DFT results

## FeB [Cmcm]
vdW-DF2 results
remark: without LO-TO splitting
highest Γ-point phonon frequency: 721 cm-1

## LiZrSe2 [P-3m1], +1.5% uniaxial strain along [0001]
MACE-MPA-0 (machine-learned potential) results
remark: without LO-TO splitting
highest Γ-point phonon frequency: 290 cm-1

## In2Al3As4Sb [Cm]
DFT-PBEsol results
remark: without LO-TO splitting
highest Γ-point phonon frequency: 345 cm-1

## Li3AgCl4 [R3m], +2% biaxial strain in the (0001) plane, other dimensions held
DFT (r2SCAN) results
remark: without LO-TO splitting
highest Γ-point phonon frequency: 400 cm-1

## In3AlN3Sb [Cm]
DFT-PBEsol results
remark: without LO-TO splitting
highest Γ-point phonon frequency: 628 cm-1

## In3P2N [I-4m2]
DFT (r2SCAN) results
remark: without LO-TO splitting
highest Γ-point phonon frequency: 426 cm-1

## CsAgLi2Sn2S4 [Cm]
hybrid DFT (HSE06) results
remark: without LO-TO splitting
highest Γ-point phonon frequency: 483 cm-1

## Nb2Ni4Al3Ge3 [I4/mmm], at 20 GPa
MACE-MPA-0 (machine-learned potential) results
remark: without LO-TO splitting
highest Γ-point phonon frequency: 377 cm-1

## intermetallic ZrTaMo2 [Fm-3m]
PET-OMAD-S (machine-learned potential) results
remark: without LO-TO splitting
highest Γ-point phonon frequency: 220 cm-1

## TiMoCN [Pmm2]
MACE-MPA-0 (machine-learned potential) results
remark: without LO-TO splitting
highest Γ-point phonon frequency: 608 cm-1

## BaMg2AsBi [P3m1]
PET-MAD-S 1.6 (machine-learned potential) results
remark: without LO-TO splitting
highest Γ-point phonon frequency: 258 cm-1

## Zr2Mo3Ir [R-3m], +3% shear strain between [11-20] and [1-100]
PET-MAD-S 1.6 (machine-learned potential) results
remark: without LO-TO splitting
highest Γ-point phonon frequency: 296 cm-1

## Fe2AlGe (iron aluminum germanide) [P4/mmm]
PET-OMat-S (machine-learned potential) results
remark: without LO-TO splitting
highest Γ-point phonon frequency: 365 cm-1

## intermetallic Fe2CoIr6 [P-31m]
hybrid DFT (HSE06) results
remark: doubtful; without LO-TO splitting
highest Γ-point phonon frequency: 300 cm-1

## InGa5Sb6 (indium gallium antimonide) [P3m1]
DFT-PBEsol results
remark: without LO-TO splitting
highest Γ-point phonon frequency: 216 cm-1

## ordered Ga0.5Al0.5N [I-42d], -2.25% biaxial strain in the (001) plane, other dimensions held
DFT (r2SCAN) results
remark: without LO-TO splitting
highest Γ-point phonon frequency: 779 cm-1

## intermetallic Ba2Au2Sn [Immm], +3% biaxial strain in the (100) plane
DFT (r2SCAN) results
remark: without LO-TO splitting
highest Γ-point phonon frequency: 94 cm-1

## 4H-SiC [P6_3mc]
DFT-PBEsol results
remark: without LO-TO splitting
highest Γ-point phonon frequency: 908 cm-1
experiment: SiC (3-layer polytype, F-43m): highest zone-centre phonon 795 cm⁻¹ (Raman)

## ordered VW0.5Mo0.5 [Fm-3m], at 1.5 GPa
hybrid DFT (HSE06) results
remark: without LO-TO splitting
highest Γ-point phonon frequency: 304 cm-1

## MgPt5 [Cmmm], +1.5% uniaxial strain along [100], other dimensions held
DFT (r2SCAN) results
remark: without LO-TO splitting
highest Γ-point phonon frequency: 281 cm-1

## AuPS2 [Pm], -1% biaxial strain in the (100) plane
vdW-DF2 results
remark: without LO-TO splitting
highest Γ-point phonon frequency: 528 cm-1

## TaGe2 (tantalum germanide) [Fddd]
DFT-PBEsol results
remark: without LO-TO splitting
highest Γ-point phonon frequency: 268 cm-1

## Cu3AsSe4 [P-43m]
PET-OMat-S (machine-learned potential) results
remark: without LO-TO splitting
highest Γ-point phonon frequency: 202 cm-1

## intermetallic VRuIrPt [Pmmm]
DFT-PBEsol results
remark: without LO-TO splitting
highest Γ-point phonon frequency: 229 cm-1

## La2InFeO6 [R-3]
CAM-B3LYP results
remark: not the ground state; without LO-TO splitting
highest Γ-point phonon frequency: 689 cm-1

## EuAgSeF [P4/nmm], +2% uniaxial strain along [110]
hybrid DFT (HSE06) results
remark: without LO-TO splitting
highest Γ-point phonon frequency: 273 cm-1

## Cu2InAlSSe3 [P1]
hybrid DFT (HSE06) results
remark: without LO-TO splitting
highest Γ-point phonon frequency: 408 cm-1

## K3Sc3Se2STe3 [Cm], +0.8% uniaxial strain along [100]
DFT (r2SCAN) results
remark: without LO-TO splitting
highest Γ-point phonon frequency: 271 cm-1

## Au2AsPO8 [C2], +1.2% uniaxial strain along [010]
DFT (r2SCAN) results
remark: without LO-TO splitting
highest Γ-point phonon frequency: 1034 cm-1

## intermetallic ZrVRu2 [P4/mmm]
DFT-PBEsol results
remark: without LO-TO splitting
highest Γ-point phonon frequency: 260 cm-1

## S [P3_221], +2.4% shear strain between [1-100] and [11-20]
PET-OMat-S+D3(BJ) (machine-learned potential) results
remark: without LO-TO splitting
highest Γ-point phonon frequency: 493 cm-1
experiment: unstrained S (orthorhombic (rhombic), Fddd): highest zone-centre phonon 473 cm⁻¹ (polycrystal, 300 K, Raman-active Ag internal mode, Raman scattering)

## ZrTaTi2Si4 (zirconium tantalum titanium silicide) [Pm]
DFT-PBEsol results
remark: without LO-TO splitting
highest Γ-point phonon frequency: 450 cm-1